GGA-PBE run on monoclinic RbGeBrI2 in No. 8 finished: volume per atom = 45.4 Å³/atom
MACE-MPA-0 (machine-learned potential) run on orthorhombic PtNiGe2 in No. 26, under biaxial strain of +1.2% in the (001) plane finished: volume per atom = 15.5 Å³/atom
PET-OMAD-S (machine-learned potential) run on tetragonal Cu4InAu3Sn4 in No. 99, under biaxial strain of +1.6% in the (001) plane finished: volume per atom = 18.7 Å³/atom
PET-OMat-S (machine-learned potential) run on Fe2PtPdNi4 in Amm2, -1.5% uniaxial strain along [001] finished: volume per atom = 12.3 Å³/atom
GGA-PBEsol run on tetragonal SrFeNO2 in No. 123, under 2.5 GPa finished: volume per atom = 10.8 Å³/atom
MACE-MPA-0 (machine-learned potential) run on rhombohedral Mo2Zr2TiN5 in No. 166 finished: volume per atom = 11.1 Å³/atom
r²SCAN+D3(BJ) run on trigonal TiTaNb2N4 in No. 156, under biaxial strain of -1.5% in the (0001) plane finished: volume per atom = 10.0 Å³/atom
GGA-PBE run on tetragonal SnWO5 in No. 107 finished: volume per atom = 19.1 Å³/atom
RPBE run on rhombohedral ordered AgCl0.5I0.5 in No. 166 finished: volume per atom = 27.7 Å³/atom
GGA-PBEsol run on YZnPO in R-3m, +1.6% biaxial strain in the (10-10) plane finished: volume per atom = 16.4 Å³/atom
r²SCAN+D4 run on alpha-beryllium iodide finished: volume per atom = 35.1 Å³/atom [measured: volume = 34.29 Å³/atom (diffraction)]
PET-OMAD-S (machine-learned potential) run on Au in C2/m (remark: doubtful) finished: volume per atom = 16.9 Å³/atom [measured: Au (Fm-3m): volume = 16.96 Å³/atom (diffraction)]
GGA-PBE run on trigonal LaLuSc2O6 in No. 164 finished: volume per atom = 14.3 Å³/atom
GGA-PBEsol run on orthorhombic MnNiF4 in No. 65 finished: volume per atom = 11.8 Å³/atom
PBE+D3(BJ) run on monoclinic Bi2Sc4SeTe8 in No. 8 finished: volume per atom = 29.9 Å³/atom
GGA-PBEsol run on monoclinic Nb3ZrCN3 in No. 6, under biaxial strain of +2.4% in the (001) plane finished: volume per atom = 11.2 Å³/atom